We ran GGA-PBEsol on Cr3Sn (Pm-3n) (lattice fixed to that of Cr3Al) and found that its net magnetic moment μ is 0.0 μB/atom.

When manganese(II) hydride (I4/mmm) (under an applied pressure of 15 GPa) is calculated with PBEsol+SOC (remark: not the ground state), the net magnetic moment μ is 0.0 μB/atom.

We ran LDA on Ni3Fe3Cu2 (Cmmm) and found that its net magnetic moment μ is 1.2 μB/atom.

In the lab, HfCo2Sn (Fm-3m) shows a saturation moment per atom of 0.3925 μB. We ran GGA-PBEsol on HfCo2Sn (Pm-3m) (remark: doubtful) and found that its net magnetic moment μ is 0.3 μB/atom.

When VMnAl2 (P4/mmm) (under biaxial strain of -1.5% in the (001) plane) is calculated with HISS, the net magnetic moment μ is 1.0 μB/atom.

In the lab, Fe0.6Ni0.4 (alloy, Fm-3m) shows a saturation moment per atom of 1.82 μB. We ran r2SCAN+rVV10 on Fe3Ni2 (I4/mmm) and found that its net magnetic moment μ is 1.9 μB/atom.

When L12 TiCo3 is calculated with GGA-PBEsol (remark: doubtful), the net magnetic moment μ is 0.7 μB/atom.

When HfTiMn3Ge4 (Fmm2) is calculated with BEEF-vdW, the net magnetic moment μ is 0.6 μB/atom.

When FeCuSbAsS6 (R3) is calculated with r²SCAN, the net magnetic moment μ is 0.1 μB/atom.

When TiNiCo2 (P4/mmm) is calculated with r²SCAN (remark: doubtful), the net magnetic moment μ is 0.5 μB/atom.

We ran CAM-B3LYP on MgVO3 (Cmcm) (+1.6% biaxial strain in the (100) plane) and found that its net magnetic moment μ is 0.2 μB/atom.

When Rb2MgMnF6 (P4/mmm) ((001) biaxial strain, ε∥ = +1.5%, ε⊥ = 0) is calculated with r²SCAN (remark: not the ground state), the net magnetic moment μ is 0.5 μB/atom.

We ran MS1 on MnReIr8 (P4/m) (parallel spins) and found that its net magnetic moment μ is 0.3 μB/atom.

We ran GGA-PBEsol on V3Mn2ReCo3Pt3 (P-1) (under biaxial strain of +1.5% in the (100) plane) (remark: doubtful) and found that its net magnetic moment μ is 0.3 μB/atom.

When UNI (P4/nmm) is calculated with LDA, the net magnetic moment μ is 0.7 μB/atom.

We ran optPBE-vdW on V3MnGa2C2 (P-3m1) (P-3m1 site ordering, fraction of unlike pairs = 0%) and found that its net magnetic moment μ is 0.3 μB/atom.

When Mn2CoInN (P4/mmm) is calculated with LDA+SOC, the net magnetic moment μ is 0.5 μB/atom.

We ran GGA-PBEsol on CrPt5 (Cmmm) and found that its net magnetic moment μ is 0.4 μB/atom.

We ran GGA-PBEsol on NdNi4Cu (Cmmm) (under biaxial strain of +1.5% in the (001) plane) (remark: doubtful: the run may have ended in a false, metastable or unconverged electronic or spin state) and found that its net magnetic moment μ is 0.4 μB/atom.

When MoMnNi6 (P-6m2) is calculated with r2SCAN+rVV10, the net magnetic moment μ is 0.6 μB/atom.

When MnNi2Mg3 (P4/mmm) is calculated with PBEsol+SOC (remark: not the ground state), the net magnetic moment μ is 0.0 μB/atom.

When SnMoO4 (I41md) is calculated with HSE, the net magnetic moment μ is 0.3 μB/atom.

When Ba3Fe2SnO9 (P-3m1) is calculated with HSE, the net magnetic moment μ is 0.5 μB/atom.

We ran MS-B86bl on Ta3NbW2Co2 (Pmm2) (lattice fixed to that of Ta3NbW2Ru2) and found that its net magnetic moment μ is 0.3 μB/atom.

We ran GGA-PBEsol on Mn4AlC2As (P-6m2) (spin-polarized, FM) and found that its net magnetic moment μ is 0.8 μB/atom.

When Cs2MoBr5I (I4mm) is calculated with OFR2, the net magnetic moment μ is 0.2 μB/atom.

When CsRb3Gd4O8 (R-3m) is calculated with GGA-PBEsol, the net magnetic moment μ is 1.8 μB/atom.

We ran HSEsol on IrCu (Pm-3m) and found that its net magnetic moment μ is 0.6 μB/atom.

We ran HSE on Fe2CoNi2Ir7 (Cmm2) and found that its net magnetic moment μ is 1.1 μB/atom.

We ran vdW-DF-cx on Sr3NiN2O (P4/mmm) and found that its net magnetic moment μ is 0.0 μB/atom.

We ran HISS on Fe2WCSn (P4/mmm) (-1% biaxial strain in the (001) plane) and found that its net magnetic moment μ is 0.8 μB/atom.

When Co4FePtNi12 (P-1) (+2% uniaxial strain parallel to [100]) is calculated with GAM, the net magnetic moment μ is 1.0 μB/atom.